r2SCAN+U fit to orders, Monte Carlo gives CoF4Rb (P4/mmm) an antiferromagnetic ordering temperature T_N by total-energy mapping of 287 K. r2SCAN+rVV10 gives BeCl4Hg3Te2 (Cc) a mass density of 5.99 g/cm3, an energy above the convex hull of competing phases of 5 meV/atom and a cohesive energy (E_coh) of 2.53 eV per atom. r²SCAN predicts that FeSc2 (P-1) has a formation energy from the elements of 0.03 eV per atom. r²SCAN gives BaSrF4 (P4/mmm) a bulk modulus B of 67 GPa. the Hubbard-I limit (on PBEsol, with multiplets scaled to measurement) gives SmMgCu (P-62m) an unoccupied 4f level position (E_F = 0) of 0.73 eV and a valency of the lanthanide ion within Hubbard-I of 3. HSE06 gives BaIn2S6Si (Cc) a computed smallest valence-to-conduction band separation at the same k-point of 3.58 eV. r2SCAN+rVV10 gives Cs2Ca2BrCl5 (I4/mmm) a volume of 31.7 Å³/atom. BEEF-vdW predicts that CaF6LiY (P3) (compare: mixture) has a BEEF-vdW formation energy of -3.908 eV per atom, a σ(ΔE_f) over the BEEF-vdW ensemble of 0.278 eV per atom, an ensemble uncertainty of the reaction energy for formation from the competing phases of 31 meV/atom and a fraction of ensemble samples in which its formation from the competing phases is energetically favourable of 3 %.